Simulation summary

Compound & Symmetry & Case & experiment & Method & Remark & Result \\
\hline
Pb2Si & #225 & - & - & DFT-PBE & - & cell volume per atom 30.6 Å³/atom \\
CrB-type nickel monoboride & - & biaxially strained by -3.6% in the (100) plane & unstrained NiB (Cmcm): volume 8.02 Å³/atom (diffraction) & DFT-r2SCAN & - & cell volume per atom 7.6 Å³/atom \\
Li4H3Cl & Pm-3m & - & - & DFT-PBEsol & doubtful: the cell and its end members may not have kept one structure & excess enthalpy over a mechanical mixture of Fm-3m LiCl and Fm-3m LiH 126.0 meV per atom \\
K4I3F & #221 & - & - & PBE0@PBE & - & computed bandgap energy 6.04 eV \\
cubic boron nitride & - & biaxially strained by +0.5% in the (001) plane & BN (hexagonal (layered), P63/mmc): smallest direct gap 6.42 eV (film, 300 K, photocurrent excitation spectroscopy) & non-SCC DFTB (tight binding) & - & computed lowest direct band-gap energy E_dir 8.789 eV \\
niobium carbide (NbC) & #63 & fixed NbB cell & - & DFT-PBEsol & - & average nearest-neighbor distance ⟨dNN⟩ 2.099 Å; ⟨dNN⟩ (C site, 2-fold coordination) 2.188 Å \\
TiMoVC2 & #160 & - & - & DFT (LDA) & - & density of states within about 0.2 eV of the Fermi energy 0.411 states/eV per atom \\
kotulskite (palladium monotelluride) & #194 & biaxially strained by -0.75% in the (0001) plane & unstrained PdTe (P63/mmc): volume 21.17 Å³/atom (diffraction) & DFT-r2SCAN & - & cell volume per atom 21.6 Å³/atom \\
chalcopyrite Ga0.5Al0.5As & - & - & - & PET-OMAD-S (machine-learned potential) & without LO-TO splitting & highest-frequency Γ mode without LO–TO splitting 347 cm^-1 \\
rock-salt magnesium sulfide & - & - & volume 17.61 Å³/atom (diffraction) & MACE-MPA-0 (machine-learned potential) & - & cell volume per atom 17.7 Å³/atom \\
gamma-MoC & P-6m2 & +0.75% uniaxial strain along [11-20] & - & DFT (LDA) & - & density of states within about 0.2 eV of the Fermi energy 0.211 states/eV per atom; average Fermi velocity 5.741 10⁵ m/s \\
WPtSi & #216 & - & - & PET-OMat-S (machine-learned potential) & without LO-TO splitting & highest-frequency Γ mode without LO–TO splitting 204 cm^-1 \\